Computed values

Formula & Symmetry & Case & Method & Remark & Computed smallest direct gap [eV] & experimental value \\
\hline
trimagnesium diantimonide (Mg$_{3}$Sb$_{2}$) & P$\bar{3}$m1 & - & HSE & - & 1.731 & - \\
Rb2HfCl2I4 & C2/m & +0.5% uniaxial strain along [100] & HSE & - & 3.416 & - \\
K$_{3}$Au$_{2}$Br & P4/mmm & - & HSE12 & - & 2.195 & - \\
zircon-type ZrSiO$_{4}$ & - & +4.5% (110) biaxial strain, out-of-plane dimension fixed & HSE & - & 6.109 & - \\
BaSrCdF6 & Imm2 & - & GGA-PBEsol & - & 4.788 & - \\
HgAsAlSeTe3 & P1 & - & mBEEF & - & 1.516 & - \\
magnesium telluride (MgTe) & F$\bar{4}$3m & +2% uniaxial strain parallel to [001] & HSE & - & 3.199 & unstrained MgTe (F-43m): band gap 3.6 eV \\
NaAlPH & P6$_{3}$mc & - & HSE & - & 3.803 & - \\
MgSnAs$_{2}$ & Pna2$_{1}$ & - & r²SCAN & - & 1.070 & - \\
FeSi-type RuSi & P213 & +2.25% biaxial strain in the (001) plane & GGA-PBEsol & doubtful: the gap is so narrow that the bands may be crossed or inverted & 0.283 & unstrained RuSi (P213): band gap 0.31 eV (activated resistivity) \\
TiPtSi & F$\bar{4}$3m & (110) biaxial strain, ε = +3% & TASK & - & 1.861 & - \\
alpha-PbBiVO$_{5}$ & - & 10 GPa & HSE & - & 3.908 & - \\
LiNbO3-type zinc tin trioxide & - & +1.5% uniaxial strain parallel to [0001] & HSE & - & 3.054 & unstrained ZnSnO3 (R3c): band gap 3.4 eV \\
TlNbOBr$_{4}$ & C2 & +5.4% [010]/[100] shear strain & SCAN+rVV10 & - & 1.636 & - \\
YScAlN$_{3}$ & P3m1 & - & HSE & - & 2.646 & - \\
Lu$_{2}$O$_{2}$Te & P$\bar{3}$m1 & +1% (10$\bar{1}$0) biaxial strain, out-of-plane dimension fixed & GGA-PBEsol & doubtful: the gap is so narrow that the bands may be crossed or inverted & 0.224 & - \\